## Lu2Ba3O6 [I4/mmm, No. 139]
HSE06 results
calculated direct band gap: 3.89 eV
calculated SOC-corrected band gap: 3.89 eV
density: 7.18 g/cc
ΔE vs. competing phases: 21 meV/atom

## Ba2HfTiO6 [Fm-3m]
HSE06 results
ε_∞: 4.66
wavenumber of the lowest optical phonon at the Γ point: 121 1/cm
highest Γ-point phonon frequency including LO–TO splitting: 801 1/cm

## InNiY [P-62m, No. 189]
r2SCAN results
density: 7.26 g/cc
ΔE vs. competing phases: 3 meV/atom
cohesive energy E_c: 4.27 eV/atom
density of states at the Fermi energy: 0.89 per eV per atom

## ordered AgIn0.5Ga0.5Se2 [I-4, No. 82]
HSE06 results
calculated direct band gap: 1.18 eV
calculated SOC-corrected band gap: 1.11 eV
density: 5.58 g/cc
ΔE vs. competing phases: 1 meV/atom
expt.: AgIn0.5Ga0.5Se2 (alloy, I-42d): band gap 1.4 eV (optical transmission edge)

## AgCdInS3 [Cm]
r²SCAN+rVV10 results
BTE-calculated LTC along the a axis at room temperature using r2SCAN: 0.95 W/(m K)
phonon thermal conductivity along b at room temperature from r²SCAN Boltzmann transport calculations: 1.50 W/(m K)
lattice thermal conductivity κ_L in the c direction at room temperature from the phonon BTE with the r2SCAN functional: 0.87 W/(m K)
phonon mean free path at 50% cumulative lattice thermal conductivity at room temperature (BTE, r2SCAN): 9.2 nm
isotopically pure average lattice thermal conductivity at room temperature (r2SCAN, BTE): 1.11 W/(m K)
Γ_4ph/Γ_total of heat-carrying phonons at room temperature (r2SCAN, BTE): 41.5 %

## VHfB4 [P6/mmm, No. 191]
isotropic Eliashberg theory in r²SCAN results
isotropic Eliashberg T_c (r2SCAN): 0.2 K

## Bi6CoO12 [P-1]
r2SCAN results
phonon mean free path at 50% cumulative lattice thermal conductivity at room temperature (BTE, r2SCAN): 9.3 nm
Γ_4ph/Γ_total of heat-carrying phonons at room temperature (r2SCAN, BTE): 19.0 %

## AuBaO2 [C2/m, No. 12]
HSE06 results
calculated direct band gap: 2.98 eV